Calculated properties

Compound & Space group & lab value & Theory & Remark & Result \\
\hline
As2 Ba3 Ga1 Na1 Te2 & P2₁/c, no. 14 & - & HSE06 & - & theoretical minimum direct band gap 1.63 eV; theoretical energy gap including spin-orbit interaction 1.48 eV \\
O12 P3 Rb1 Ti2 & P2₁3, no. 198 & - & HSE06 & - & theoretical minimum direct band gap 4.51 eV \\
Au6 Se5 Tl4 & P31m, no. 157 & - & HSE06 & - & theoretical minimum direct band gap 1.52 eV; theoretical energy gap including spin-orbit interaction 1.17 eV \\
boehmite (AlO(OH)) & Cmc2₁, no. 36 & - & HSE06 & - & theoretical minimum direct band gap 7.24 eV \\
As6 In7 Na1 Te2 & P-4m2, no. 115 & - & HSE06 & - & theoretical minimum direct band gap 0.58 eV; theoretical energy gap including spin-orbit interaction 0.48 eV \\
R-Nb₂O₅ & C2/m, no. 12 & Nb2O5 (orthorhombic T-phase, Pbam): band gap 3.42 eV (powder, UV-vis spectroscopy) & HSE06 & - & theoretical minimum direct band gap 4.35 eV \\
Li2SrGeS4 & I-42m & band gap 3.75 eV (tetragonal), optical gap 3.75 eV (at an unstated temperature, from the absorption edge), density 3.027 g/cm³ (tetragonal, X-ray density) & HSE06 & - & theoretical minimum direct band gap 3.24 eV; theoretical energy gap including spin-orbit interaction 3.24 eV; mass density 2.99 g/cm³; E_hull (compound itself excluded from the hull) -30 meV atom⁻¹ \\
Cd3 O6 Sb2 & P-1, no. 2 & - & r2SCAN & - & theoretical minimum direct band gap 1.94 eV \\
Ca1 N2 W1 & P6₃/mmc, no. 194 & - & HSE06 & - & theoretical minimum direct band gap 1.68 eV; theoretical energy gap including spin-orbit interaction 0.66 eV \\
Cd1 Cs1 Dy1 S3 & Cmcm, no. 63 & - & HSE06 & 4f levels left out & theoretical minimum direct band gap 3.81 eV; theoretical energy gap including spin-orbit interaction 3.68 eV \\
Cl4 Mg1 Sr1 & I4₁/a, no. 88 & - & HSE06 & - & theoretical minimum direct band gap 6.71 eV; theoretical energy gap including spin-orbit interaction 6.69 eV \\
Be1 P4 Sr2 Zn3 & P-3m1, no. 164 & - & r2SCAN & - & theoretical minimum direct band gap 0.96 eV \\